DFT results

| formula | space group | system | experimental value | functional | remark | result |
|---|---|---|---|---|---|---|
| orthorhombic SnTi3 | - | - | - | HSE06 | - | lowest zone-center optical phonon frequency (negative if imaginary) 97.49 cm-1 |
| Hf2RhAu3 | P4mm | -1% uniaxial strain along [110] | - | SevenNet-0 (machine-learned potential) | without LO-TO splitting | highest optical phonon frequency at Γ 159 cm-1 |
| Al2Y6O | Fm-3m, cubic | - | - | LAK | - | electronic density of states near the Fermi level (within about 0.2 eV) 0.953 states/eV per atom |
| Co2WVSb2 | P-4m2, tetragonal | - | - | r2SCAN | - | electronic density of states near the Fermi level (within about 0.2 eV) 0.649 states/eV per atom; spin polarization near the Fermi level 92.83 %; largest local magnetic moment (spin contribution) 2.357 μ_B |
| Cd3HgZn3S7 | R3m | - | - | SCAN+rVV10 | - | theoretical VBM–CBM gap 0.95 eV |
| AuK5O2Se | P4/mmm, tetragonal | same cell size and shape as K5AuO2Te | - | HSE03+SOC | without LO-TO splitting | highest optical phonon frequency at Γ 591 cm-1 |
| VHf3N | Pm-3m, cubic | - | - | SevenNet-0 (machine-learned potential) | - | longitudinal sound speed in the polycrystalline material 4.687 km/s; isotropic aggregate VS 2.335 km/s; Debye temperature ΘD from the average sound velocity 298.1 K |
| Sr2CdO3 | Imm2 | +0.8% biaxial strain in the (001) plane | - | PBEsol | - | strain energy per atom 1.161 meV/atom; mean in-plane stress (negative in compression) 1.480 GPa |
| TaInO2 | R-3m | - | - | RPA@r2SCAN | - | enthalpy of formation -1.75 eV per atom |
| AuCu4Sb | F-43m | - | - | HSEsol | - | mean atomic volume 14.2 Å^3/atom |
| Mo2N | P-31m, trigonal | - | Mo2N (I41/amd): volume 11.76 Å³/atom (diffraction) | TM | - | mean atomic volume 12.2 Å^3/atom |
| Ag3SO4F | P-43m, cubic | under uniaxial strain of -3% in the [110] direction | - | LDA | - | theoretical direct band gap 1.527 eV |
| BaSeCl | Immm, orthorhombic | - | - | M11-L | - | theoretical VBM–CBM gap 1.75 eV |
| BaSbO3 | R-3, rhombohedral | (11-20)-plane biaxial strain: -1.5% | unstrained BaSbO3 (breathing-distorted cubic perovskite, Fm-3m): smallest direct gap 2.54 eV (powder, 300 K, diffuse reflectance spectroscopy) | HSE06 | - | theoretical direct band gap 2.797 eV; strain energy per atom 4.550 meV/atom; mean in-plane stress (negative in compression) -3.390 GPa |
| MgCd2Ir9 | Imm2 | - | - | MACE-MPA-0 (machine-learned potential) | - | Hill-averaged shear modulus GH 89.08 GPa; modulus of elasticity (Hill average) 237.4 GPa; maximum zone-centre vibrational frequency of the computational cell 298.8 cm-1; mixing enthalpy with respect to Imm2 MgIr3 and Imm2 CdIr3 -1.692 meV/atom; Poisson's ratio (Voigt–Reuss–Hill average) 0.333; longitudinal sound speed in the polycrystalline material 4.444 km/s |
| SiGeN2 | Pmn2_1, orthorhombic | - | - | HSE06 | - | electron band mass 0.42 m_0 |
| Sc2S3 | P-3m1, trigonal | - | Sc2S3 (Fddd): band gap 2.53 eV (powder, diffuse reflection spectroscopy) | DD-r2SCANH | - | theoretical VBM–CBM gap 2.79 eV |
| wurtzite ZnS | - | [0001], [1-100] shear strain component = +1.5% | unstrained ZnS (2H, P63mc): band gap 3.91 eV (2 K, gap at Gamma) | DD-RSH-CAM | - | theoretical direct band gap 4.133 eV |
| AuAgLu2Ba2Se2Te4 | Amm2, orthorhombic | - | - | PBEsol | - | enthalpy of formation -1.30 eV per atom |
| NbNi | Cmcm | - | - | HSE06 | - | theoretical VBM–CBM gap 0.00 eV |
| Cu4Si2S4TeSe | Cm | - | - | PBEsol | - | incompressibility 82 GPa |
| NbV2C | Cmcm | - | - | r2SCAN | - | a-axis length 3.087 Å; unit-cell parameter b 8.871 Å; c lattice constant 6.919 Å; calculated density 7.250 g/cm^3; mean nearest-neighbor separation 2.246 Å |
| Ti2N | P-3m1, trigonal | [11-20], [1-100] shear strain component = +1.2% | - | r2SCAN | without LO-TO splitting | highest optical phonon frequency at Γ 582 cm-1 |
| PbZnCu2Se4 | I-4, tetragonal | - | - | r2SCAN | - | electronic density of states near the Fermi level (within about 0.2 eV) 0.269 states/eV per atom |
| GaAlNa2Te4 | I-42m, tetragonal | - | - | SevenNet-l3i5+D3(BJ) (machine-learned potential) | without LO-TO splitting | highest optical phonon frequency at Γ 321 cm-1 |
| NbZrSb | I4/mmm, tetragonal | (100)-plane biaxial strain: +1% | - | HSE06 | - | electronic density of states near the Fermi level (within about 0.2 eV) 0.480 states/eV per atom; strain energy per atom 1.298 meV/atom; mean in-plane stress (negative in compression) 1.173 GPa |
| defect chalcopyrite Ga2ZnS4 | - | - | - | PBEsol on HSE06 bands + SOC | - | electron mobility averaged over all directions at 300 K 296.9 cm²/(V s); μe in the basal plane at 300 K 311.0 cm²/(V s); electron mobility along the c axis at 300 K 268.8 cm²/(V s); isotropically averaged hole mobility (T = 300 K) 22.12 cm²/(V s); hole drift mobility μp (⊥ c, T = 300 K) 22.21 cm²/(V s); c-axis hole mobility at 300 K 21.95 cm²/(V s) |
| ZnCdMg2Se4 | R3m, rhombohedral | same cell size and shape as Mg2CdZnS4 | - | PBEsol | without LO-TO splitting | highest optical phonon frequency at Γ 379 cm-1 |
| BaSr2Zn3O6 | C2 | at 4.5 GPa | - | r2SCAN | - | a-axis length 9.912 Å; unit-cell parameter b 5.659 Å; c lattice constant 6.426 Å; calculated density 5.575 g/cm^3; mean nearest-neighbor separation 2.039 Å; min. Zn–1NN distance 1.886 Å |
| YLiTe2 | I4_1/amd, tetragonal | - | - | LDA | - | enthalpy of formation -1.31 eV per atom |
| Sr3ZnGe3Si2 | P-62m | - | - | PBEsol+D3(BJ) | - | mean atomic volume 21.7 Å^3/atom |
| Mo2Ti2S5Se3 | P3m1, trigonal | - | - | rVV10 | - | incompressibility 49 GPa |